Computed values

CdCuZnTe3 (Imm2), +1% axial strain in the [010] direction / GGA-PBE / DOS near E_F (about ±0.2 eV): 0.509 states/eV per atom
Ag3Sb (Pm-3m), 20 GPa / DFT-LDA / DOS near E_F (about ±0.2 eV): 0.264 states/eV per atom
Ti2Nb2VN5 (I4mm) / GGA-PBEsol / DOS near E_F (about ±0.2 eV): 0.512 states/eV per atom
CrZrCN (P4/mmm), on the lattice of VZrCN / WC / DOS near E_F (about ±0.2 eV): 0.543 states/eV per atom / Fermi-surface average of v_F: 3.367 10⁵ m/s / spin polarization near E_F: 55.44 % / largest on-site spin moment: 2.281 μ_B
NiS (R3m), on the lattice of NiSe / optB86b-vdW / DOS near E_F (about ±0.2 eV): 0.662 states/eV per atom
CoNi2Si6 (Immm), -1.5% biaxial strain parallel to (001) / GGA-PBEsol / DOS near E_F (about ±0.2 eV): 0.139 states/eV per atom / strain energy: 6.219 meV per atom / avg. in-plane stress (+ = tension): -5.423 GPa
cobalt aluminide (R-3m), -1% biaxial strain parallel to (0001) / GGA-PBE (remark: doubtful) / DOS near E_F (about ±0.2 eV): 0.862 states/eV per atom
Hf2MoN3 (Immm), 12 GPa / WC / DOS near E_F (about ±0.2 eV): 0.350 states/eV per atom
PdTi3Ge2Si2 (Pm) / rev-vdW-DF2 / DOS near E_F (about ±0.2 eV): 0.700 states/eV per atom
Ta4Si3Ge (Pmmm) / GGA-PBE / DOS near E_F (about ±0.2 eV): 0.416 states/eV per atom
tetragonal rutile vanadium dioxide, +2.25% biaxial strain parallel to (110) / GGA-PBEsol / DOS near E_F (about ±0.2 eV): 0.544 states/eV per atom / spin polarization near E_F: 95.22 % / largest on-site spin moment: 1.077 μ_B / strain energy: 17.03 meV per atom / avg. in-plane stress (+ = tension): 12.38 GPa
rock-salt silicon carbide (Fm-3m) / GGA-PBE / DOS near E_F (about ±0.2 eV): 0.164 states/eV per atom / Fermi-surface average of v_F: 5.341 10⁵ m/s / energy difference ΔE with respect to the P3m1 phase: 741.2 meV per atom
ZrTaVSi6 (P2) / GGA-PBE / DOS near E_F (about ±0.2 eV): 0.271 states/eV per atom
TiMo (R-3m) / WC / DOS near E_F (about ±0.2 eV): 1.237 states/eV per atom
Ti3NiSi4 (Pmm2), 8 GPa / DFT-LDA / DOS near E_F (about ±0.2 eV): 0.564 states/eV per atom
BeCo3O4 (I-42m) / AM05 (remark: not the ground state) / DOS near E_F (about ±0.2 eV): 0.983 states/eV per atom / spin polarization near E_F: -56.93 % / largest on-site spin moment: 2.322 μ_B
Ru2C3 (P6_3/mmc), at the lattice parameters of Ru2B3 / PW91 / DOS near E_F (about ±0.2 eV): 0.691 states/eV per atom
Ca2RuSnO6 (P4/mmm), on the lattice of Pb2RuSnO6 / SCAN (remark: doubtful: a missing or small moment may come from starting with too little spin, or none) / DOS near E_F (about ±0.2 eV): 0.486 states/eV per atom / largest on-site spin moment: 0.000 μ_B
Ga2AlSb3 (C2/m) / GGA-PBEsol / DOS near E_F (about ±0.2 eV): 0.348 states/eV per atom
TaNbO4 (Cmmm) / r2SCAN meta-GGA / DOS near E_F (about ±0.2 eV): 0.471 states/eV per atom
Bi2Te3-type indium(III) telluride / vdW-DF-C09 / DOS near E_F (about ±0.2 eV): 0.277 states/eV per atom
SnZnSe2 (P4mm), on the lattice of SnZnS2 / MS2 / DOS near E_F (about ±0.2 eV): 0.249 states/eV per atom / Fermi-surface average of v_F: 5.030 10⁵ m/s
copper indium oxide (P4mm), 12 GPa / GGA-PBE / DOS near E_F (about ±0.2 eV): 0.262 states/eV per atom / Fermi-surface average of v_F: 6.114 10⁵ m/s
Bi2RuFeO6 (R3) / PBE+U / DOS near E_F (about ±0.2 eV): 0.579 states/eV per atom / spin polarization near E_F: -17.24 % / largest on-site spin moment: 4.026 μ_B
TiOCl, sheet, on the lattice of VOCl / GGA-PBEsol / DOS near E_F (about ±0.2 eV): 0.456 states/eV per atom
TiGe (P63/mmc), on the lattice of SnGe / r2SCAN meta-GGA (remark: doubtful) / DOS near E_F (about ±0.2 eV): 0.445 states/eV per atom / Fermi-surface average of v_F: 3.172 10⁵ m/s
HfTaSe4, ultrathin sheet, -2% in-plane uniaxial strain perpendicular to the shortest lattice vector / GGA-PBE / DOS near E_F (about ±0.2 eV): 0.372 states/eV per atom / strain energy: 3.596 meV per atom / 2D uniaxial stress σ (positive in tension): -1.519 N/m
NiPt (R-3m) / GGA-PBEsol / DOS near E_F (about ±0.2 eV): 1.473 states/eV per atom / Fermi-surface average of v_F: 3.345 10⁵ m/s / spin polarization near E_F: -63.98 % / largest on-site spin moment: 0.775 μ_B [measured: Ni0.5Pt0.5 (alloy, Fm-3m): ordered moment = 0.28 μB (for Ni, magnetic diffuse neutron scattering)]
lanthanum (I4/mmm) / AM05+SOC / DOS near E_F (about ±0.2 eV): 1.922 states/eV per atom / Fermi-surface average of v_F: 4.036 10⁵ m/s
Nb3AlC2N2 (Cm) / LAK / DOS near E_F (about ±0.2 eV): 0.334 states/eV per atom
SrAl2Si2 (P-3m1) / GGA-PBEsol / DOS near E_F (about ±0.2 eV): 0.146 states/eV per atom
CoHgPb4 (I422) / GGA-PBEsol / DOS near E_F (about ±0.2 eV): 0.867 states/eV per atom / spin polarization near E_F: -49.51 % / largest on-site spin moment: 1.194 μ_B